With GGA-PBEsol, we obtain for Y2W (I4/mmm) (remark: without LO-TO splitting) a highest phonon wavenumber at q = 0 (without LO–TO splitting) of 176 cm-1.
With GGA-PBEsol, we obtain for BaTeH₆ (#5) (remark: without LO-TO splitting) a highest phonon wavenumber at q = 0 (without LO–TO splitting) of 1670 cm-1.
With GGA-PBEsol, we obtain for CsPtF₆ (#166) (remark: without LO-TO splitting) a highest phonon wavenumber at q = 0 (without LO–TO splitting) of 623 cm-1. Experimentally, CsPtF6 (R-3) has a highest zone-centre phonon of 636 cm⁻¹ (Raman).
With PET-OMat-S (machine-learned potential), we obtain for Ta₂MoGe₂Si₄ (#5) (remark: without LO-TO splitting) a highest phonon wavenumber at q = 0 (without LO–TO splitting) of 402 cm-1.
With PET-OMAD-S (machine-learned potential), we obtain for Ti₄PbN₂ (#63) (remark: without LO-TO splitting) a highest phonon wavenumber at q = 0 (without LO–TO splitting) of 541 cm-1.
Calculations on Ti₂Sn₃ (#43) with PET-OMat-S (machine-learned potential) (remark: without LO-TO splitting) yield a highest phonon wavenumber at q = 0 (without LO–TO splitting) of 252 cm-1.
Calculations on Ti₃S (#182) with SevenNet-0 (machine-learned potential) (remark: doubtful: it relaxed to a cell whose proportions differ from the given one's by over 8%; without LO-TO splitting) yield a highest phonon wavenumber at q = 0 (without LO–TO splitting) of 383 cm-1.
With MACE-MPA-0 (machine-learned potential), we obtain for ScPt₂Ga (#123) (remark: without LO-TO splitting) a highest phonon wavenumber at q = 0 (without LO–TO splitting) of 256 cm-1.
Calculations on Mo7Ni (P2/m) with GGA-PBEsol (remark: without LO-TO splitting) yield a highest phonon wavenumber at q = 0 (without LO–TO splitting) of 268 cm-1.
Calculations on C18H4Cl4As4S4 (P-1) (at 0.5 GPa) with rVV10 (remark: without LO-TO splitting) yield a highest phonon wavenumber at q = 0 (without LO–TO splitting) of 3110 cm-1.
Calculations on Ta₇Pt₆ (#166) with MACE-MPA-0 (machine-learned potential) (remark: without LO-TO splitting) yield a highest phonon wavenumber at q = 0 (without LO–TO splitting) of 230 cm-1.
Calculations on Fe₂Se₃O₁₂ (#14) with GGA-PBEsol (remark: not the ground state; without LO-TO splitting) yield a highest phonon wavenumber at q = 0 (without LO–TO splitting) of 916 cm-1.
With SevenNet-0 (machine-learned potential), we obtain for HoIn₂O₄Cl (#123) (remark: without LO-TO splitting) a highest phonon wavenumber at q = 0 (without LO–TO splitting) of 551 cm-1.
Calculations on ScInTe₃ (#36) with MACE-MPA-0+D3(BJ) (machine-learned potential) (remark: without LO-TO splitting) yield a highest phonon wavenumber at q = 0 (without LO–TO splitting) of 209 cm-1.
With PET-OMat-S (machine-learned potential), we obtain for Ta₂AgO₆ (#2) (remark: without LO-TO splitting) a highest phonon wavenumber at q = 0 (without LO–TO splitting) of 807 cm-1.
Calculations on HfNbInC (#164) with HSE (remark: without LO-TO splitting) yield a highest phonon wavenumber at q = 0 (without LO–TO splitting) of 636 cm-1.
With LDA, we obtain for AuS2I (C2221) (remark: doubtful: it relaxed to a cell whose proportions differ from the given one's by over 8%; without LO-TO splitting) a highest phonon wavenumber at q = 0 (without LO–TO splitting) of 605 cm-1.
Calculations on ordered Ta₀.₅Nb₀.₅W₃ (#123) with GGA-PBEsol (remark: without LO-TO splitting) yield a highest phonon wavenumber at q = 0 (without LO–TO splitting) of 256 cm-1.
With MACE-MPA-0 (machine-learned potential), we obtain for Mg₄Pb (#164) (remark: without LO-TO splitting) a highest phonon wavenumber at q = 0 (without LO–TO splitting) of 219 cm-1.
Calculations on CeCuPb (#194) with SevenNet-0 (machine-learned potential) (remark: without LO-TO splitting) yield a highest phonon wavenumber at q = 0 (without LO–TO splitting) of 152 cm-1.
With SevenNet-l3i5 (machine-learned potential), we obtain for BaPbCu2Se2F2 (P4mm) (remark: without LO-TO splitting) a highest phonon wavenumber at q = 0 (without LO–TO splitting) of 251 cm-1.
With GGA-PBEsol, we obtain for RuAuNi4Si6 (Pmm2) (remark: without LO-TO splitting) a highest phonon wavenumber at q = 0 (without LO–TO splitting) of 430 cm-1.
Calculations on CoAu₂Sn₂ (#156) with HSE (remark: without LO-TO splitting) yield a highest phonon wavenumber at q = 0 (without LO–TO splitting) of 200 cm-1.
With GGA-PBEsol, we obtain for Mn₂Fe₃Pt₂Ni₃ (#123) (remark: not the ground state; without LO-TO splitting) a highest phonon wavenumber at q = 0 (without LO–TO splitting) of 282 cm-1.
Calculations on Mn₇NiN₂ (#123) with MACE-MPA-0 (machine-learned potential) (remark: without LO-TO splitting) yield a highest phonon wavenumber at q = 0 (without LO–TO splitting) of 672 cm-1.
With BEEF-vdW, we obtain for MoRu2Ni (P4/mmm) (remark: without LO-TO splitting) a highest phonon wavenumber at q = 0 (without LO–TO splitting) of 215 cm-1.
With HSE06+D3(BJ), we obtain for C₃₂H₂₂Br₂O₂ (#2) (remark: without LO-TO splitting) a highest phonon wavenumber at q = 0 (without LO–TO splitting) of 3234 cm-1.
Calculations on MgMnCuPt (#216) with GGA-PBEsol (remark: not the ground state; without LO-TO splitting) yield a highest phonon wavenumber at q = 0 (without LO–TO splitting) of 305 cm-1.
Calculations on magnesium scandium sulfide (#227) with GGA-PBEsol (remark: without LO-TO splitting) yield a highest phonon wavenumber at q = 0 (without LO–TO splitting) of 364 cm-1.
Calculations on C₆H₆Al₂F₂O₄ (#2) with SevenNet-0+D3(BJ) (machine-learned potential) (remark: without LO-TO splitting) yield a highest phonon wavenumber at q = 0 (without LO–TO splitting) of 3272 cm-1.
Calculations on ZnZr4In5 (P4/mmm) with PET-OMAD-S (machine-learned potential) (remark: without LO-TO splitting) yield a highest phonon wavenumber at q = 0 (without LO–TO splitting) of 191 cm-1.
With PET-OMAD-S (machine-learned potential), we obtain for MgScPt₄Ge₂ (#38) (remark: without LO-TO splitting) a highest phonon wavenumber at q = 0 (without LO–TO splitting) of 291 cm-1.